Simulation summary

crystal; space group; system; method; remark; result; measured
Mn2Pd12BiSb; I4/mmm; spins alternating (101) planes; revTPSS; -; "mean density of states in a window of roughly ±0.4 eV centred on E_F 0.707 states/eV per atom; largest atomic spin magnetic moment 4.009 Bohr magnetons"; -
Pt4Cu3AgPb8; P-3m1; -; DFT-PBEsol; -; mean density of states in a window of roughly ±0.4 eV centred on E_F 0.478 states/eV per atom; -
Pd6AlSb; Cmmm; -; DFT-PBEsol; doubtful: it relaxed to a cell whose proportions differ from the given one's by over 8%; "mean density of states in a window of roughly ±0.4 eV centred on E_F 0.456 states/eV per atom; energy relative to the P4/mmm ordering 6.787 meV per atom"; -
HfW4Si3C8; P3m1; -; DFT-HSE06; -; mean density of states in a window of roughly ±0.4 eV centred on E_F 0.305 states/eV per atom; -
fcc cobalt; -; spin arrangement: tetrahedral; WC; -; "mean density of states in a window of roughly ±0.4 eV centred on E_F 2.330 states/eV per atom; largest atomic spin magnetic moment 0.001 Bohr magnetons; relative energy vs. the run started with all spins parallel 139.2 meV per Co atom"; Co (cubic close-packed (fcc), nanocrystalline, Fm-3m): ordered moment = 1.8 μB (film, 21.6 nm, for Co, 300 K, SQUID magnetometry)
Co5Cu2Al7; Cmmm; -; DFT-r2SCAN; -; "mean density of states in a window of roughly ±0.4 eV centred on E_F 0.344 states/eV per atom; spin polarisation in the vicinity of the Fermi level 3.66 %; largest atomic spin magnetic moment 0.822 Bohr magnetons"; -
Ti6ZnSn; P4/mmm; -3% [001] uniaxial strain, lateral dimensions fixed; DFT-r2SCAN; -; "mean density of states in a window of roughly ±0.4 eV centred on E_F 1.185 states/eV per atom; E_strained − E_unstrained 8.977 meV per atom; longitudinal stress in uniaxial tension (+) or compression (−) -4.818 GPa"; -
CoSeS; Pmn2_1; spin-polarized, FM; optPBE-vdW; -; "mean density of states in a window of roughly ±0.4 eV centred on E_F 0.730 states/eV per atom; spin polarisation in the vicinity of the Fermi level 2.05 %; largest atomic spin magnetic moment 0.280 Bohr magnetons"; -
Pd2Au5AgHg; P1; -; DFT-r2SCAN; -; mean density of states in a window of roughly ±0.4 eV centred on E_F 0.320 states/eV per atom; -
Au3AlSbBi; P21/m; -; DFT-r2SCAN; -; mean density of states in a window of roughly ±0.4 eV centred on E_F 0.352 states/eV per atom; -
tin ditelluride; Pa-3; initial space group Pbca; r2SCAN+rVV10; doubtful; mean density of states in a window of roughly ±0.4 eV centred on E_F 0.543 states/eV per atom; -
MgY2Ag; P2_1/m; -; DFT-r2SCAN; -; "mean density of states in a window of roughly ±0.4 eV centred on E_F 0.851 states/eV per atom; energy relative to the P4mm ordering 0.195 meV per atom"; -
Fe3Co4Ni5; Pmm2; (001) plane strained biaxially by +1%; DFT-PBEsol; -; "mean density of states in a window of roughly ±0.4 eV centred on E_F 0.924 states/eV per atom; spin polarisation in the vicinity of the Fermi level -41.57 %; largest atomic spin magnetic moment 2.693 Bohr magnetons; E_strained − E_unstrained 1.742 meV per atom; mean in-plane normal stress in the tension-positive convention 2.684 GPa"; -
TaNbMo12; R-3; +1.5% biaxial strain in the (0001) plane; DFT-PBEsol; -; "mean density of states in a window of roughly ±0.4 eV centred on E_F 0.564 states/eV per atom; E_strained − E_unstrained 8.939 meV per atom; mean in-plane normal stress in the tension-positive convention 5.954 GPa"; -
W2Pt2AlCu; P2_1/m; (001) plane strained biaxially by -3%; BLYP; -; mean density of states in a window of roughly ±0.4 eV centred on E_F 0.468 states/eV per atom; -
BaSrAg2BiSb; Imm2; -; optPBE-vdW; -; mean density of states in a window of roughly ±0.4 eV centred on E_F 0.118 states/eV per atom; -
Co2PdFe9; P4/mmm; -; DFT-PBEsol; -; "mean density of states in a window of roughly ±0.4 eV centred on E_F 0.818 states/eV per atom; spin polarisation in the vicinity of the Fermi level -22.67 %; largest atomic spin magnetic moment 2.655 Bohr magnetons"; -
Ag8CuSn3; P3m1; at a pressure of 1 GPa; HSE06+D3(BJ); doubtful; mean density of states in a window of roughly ±0.4 eV centred on E_F 0.231 states/eV per atom; -
Mg2Pt9Ni; P4/mmm; -; vdW-DF2; -; mean density of states in a window of roughly ±0.4 eV centred on E_F 0.959 states/eV per atom; -
Fe2Co7Pd3; Cm; -; DFT-r2SCAN; doubtful: it relaxed to a cell whose proportions differ from the given one's by over 8%; "mean density of states in a window of roughly ±0.4 eV centred on E_F 0.711 states/eV per atom; spin polarisation in the vicinity of the Fermi level -64.77 %; largest atomic spin magnetic moment 3.171 Bohr magnetons"; -
Zr8Co3Cu; C222; -; vdW-DF2; -; mean density of states in a window of roughly ±0.4 eV centred on E_F 1.362 states/eV per atom; -
HfTi2Se6; P-31m; ordered P-31m structure with 67% unlike-atom pairs; v2-sregTM; -; mean density of states in a window of roughly ±0.4 eV centred on E_F 0.284 states/eV per atom; -
TaWMoN3; R3; +0.75% uniaxial strain along [0001]; DFT-PBEsol; -; "mean density of states in a window of roughly ±0.4 eV centred on E_F 0.419 states/eV per atom; E_strained − E_unstrained 1.150 meV per atom; longitudinal stress in uniaxial tension (+) or compression (−) 5.276 GPa"; -
Zr5Al3; I4/mcm; -; DFT (LDA); -; mean density of states in a window of roughly ±0.4 eV centred on E_F 1.131 states/eV per atom; -